DFT results

formula, symmetry, system, functional, volume [Å³ per atom], measured
Al2PAs, P3m1, -2.4% biaxial strain in the (11-20) plane, GFN1-xTB (tight binding), 20.9, -
CaGaHSi, "P3m1, #156", -, DFT (PBE), 17.3, volume = 17.26 Å³/atom (diffraction)
MgZnSe2, P3m1, -, MS2, 24.4, -
rock-salt HfN, Fm-3m, -, DFT (PBE), 11.7, volume = 11.53 Å³/atom (diffraction)
In2SbP, P-4m2, -, SCAN, 29.9, -
B31 NiSi, -, -, DFT (PBEsol), 11.8, volume = 12.15 Å³/atom (diffraction)
N₂SiZn, "P3m1, #156", -, DFT-LDA, 10.2, -
defect chalcopyrite CdGa₂Te₄, -, -, PET-OMAD-S (machine-learned potential), 31.3, volume = 31.32 Å³/atom (diffraction)
BeLiP, "P4/nmm, #129", -, PET-OMat-S (machine-learned potential), 13.0, volume = 13.15 Å³/atom (diffraction)
RuTa₂W, "P4/mmm, #123", -, MACE-MPA-0 (machine-learned potential), 16.5, -
B11 TiAg, P4/nmm, +1.5% biaxial strain in the (001) plane, MACE-MPA-0 (machine-learned potential), 17.7, unstrained TiAg (P4/mmm): volume = 17.17 Å³/atom (diffraction)
HgS, "P6₃mc, #186", -, Stillinger-Weber (force field), 25.1, HgS (F-43m): volume = 25.05 Å³/atom (diffraction)
AlP₃Sb₂, "I4̄m2, #119", -, DFT-LDA, 24.4, -
BN, "P6̄m2, #187", -, DFT (PBE), 5.9, BN (F-43m): volume = 5.91 Å³/atom (diffraction)
AlInO₃, "R3m, #160", -1.5% biaxial strain in the (0001) plane, rev-vdW-DF2, 10.9, -
A15 GeV₃, "Pm3̄n, #223", -, optB86b-vdW, 13.2, volume = 13.48 Å³/atom (diffraction)
hydrophilite (CaCl₂), -, -, PET-OMAD-S (machine-learned potential), 27.7, volume = 28.09 Å³/atom (diffraction)
zincblende HgSe, "F4̄3m, #216", at 6 GPa, Stillinger-Weber (force field), 25.5, HgSe (F-43m) at ambient pressure: volume = 28.07 Å³/atom (diffraction)
CaSb₂Zn₂, "P3̄m1, #164", -0.5% biaxial strain in the (0001) plane, optB86b-vdW, 25.3, unstrained CaSb2Zn2 (P-3m1): volume = 25.50 Å³/atom (diffraction)
zincblende BP, -, -3% uniaxial strain along [111], GFN1-xTB (tight binding), 11.7, unstrained BP (F-43m): volume = 11.68 Å³/atom (diffraction)
Al₃Ta, "P4/mmm, #123", -, DFT-LDA, 16.0, "Al3Ta (I4/mmm): volume = 15.75 Å³/atom (293 K, diffraction)"
NiAs-type IrSn, -, +1.6% biaxial strain in the (0001) plane, r2SCAN meta-GGA, 19.8, unstrained IrSn (P63/mmc): volume = 19.05 Å³/atom (diffraction)
CuLi, "P4/mmm, #123", -, PET-OMAD-S (machine-learned potential), 12.3, -
Cu₂O, "Pn3̄m, #224", at 5 GPa, DFT (PBEsol), 12.2, Cu2O (Pn-3m) at ambient pressure: volume = 12.97 Å³/atom (diffraction)